DFT results

rhombohedral Cd5S4Te [R3m] by PET-OMAD-S+D3(BJ) (machine-learned potential) -> volume 25.6 Å³ per atom
C40 tantalum digermanide by DFT (r2SCAN) -> volume 16.0 Å³ per atom [measured: volume = 15.79 Å³/atom (diffraction)]
cubic NiCoO2 [Fd-3m] by DFT (PBE) (remark: doubtful) -> volume 8.9 Å³ per atom
PbCdTe2 [R-3m] by MACE-MPA-0 (machine-learned potential) -> volume 31.9 Å³ per atom
orthorhombic NiPdFeMn [Pmm2] by DFT (PBEsol) -> volume 12.5 Å³ per atom
trigonal Nb2TiN3 [P-3m1] by PET-OMat-S (machine-learned potential) -> volume 10.6 Å³ per atom
orthorhombic tin(II) selenide [Cmcm], -1% uniaxial strain along [100] by rVV10 -> volume 28.1 Å³ per atom [measured: unstrained SnSe (Fm-3m): volume = 27.27 Å³/atom (diffraction)]
PtPdNi2Si4 [Pm] by DFT (PBEsol) -> volume 13.3 Å³ per atom
tetragonal Ga2AsBi [P-4m2], -0.75% biaxial strain in the (110) plane by DFT (r2SCAN) -> volume 26.9 Å³ per atom
monoclinic cobalt monogermanide by DFT (PBEsol) -> volume 12.8 Å³ per atom
La3Sn [Pm-3m] by DFT (PBEsol) -> volume 30.2 Å³ per atom [measured: volume = 33.65 Å³/atom (diffraction)]
ZrGeSi2O8 [P3m1] by MACE-MPA-0 (machine-learned potential) -> volume 21.2 Å³ per atom
monoclinic tantalum(V) oxide [C2/m], started as C2/m by SevenNet-l3i5 (machine-learned potential) -> volume 18.6 Å³ per atom [measured: Ta2O5 (Pmmm): volume = 12.73 Å³/atom (diffraction)]
tetragonal Al5V2 [P4/mbm] by DFT (PBEsol) -> volume 15.5 Å³ per atom
Li2LaIn [Fm-3m] by PET-OMat-S (machine-learned potential) -> volume 22.6 Å³ per atom
rocksalt tantalum monocarbide [Fm-3m] by DFT (PBE) -> volume 11.3 Å³ per atom [measured: volume = 11.04 Å³/atom (diffraction)]
monoclinic RuOsAs4 [P2/m] by DFT (PBE) -> volume 17.3 Å³ per atom
monoclinic VTaO5 [P21/m] by optB86b-vdW -> volume 13.0 Å³ per atom [measured: VTaO5 (Pnma): volume = 16.19 Å³/atom (diffraction)]
trigonal Zn2CaP2 [P-3m1], -1% uniaxial strain along [0001] by PBEsol+D3(BJ) -> volume 17.7 Å³ per atom [measured: unstrained Zn2CaP2 (P-3m1): volume = 19.31 Å³/atom (diffraction)]
monoclinic AlIn2P2As [Cm], -2% uniaxial strain along [010] by DFT (PBEsol) -> volume 24.2 Å³ per atom
hexagonal Nb2BAs [P63/mmc] by DFT (r2SCAN) -> volume 14.9 Å³ per atom
cubic AlNb3N4 [Pm-3m] by DFT (PBE) -> volume 10.5 Å³ per atom
δ-Ni2Al3 [P-3m1] by DFT (PBEsol) -> volume 13.5 Å³ per atom
SrTiNi2As2 [R3m] by vdW-DF-cx -> volume 18.3 Å³ per atom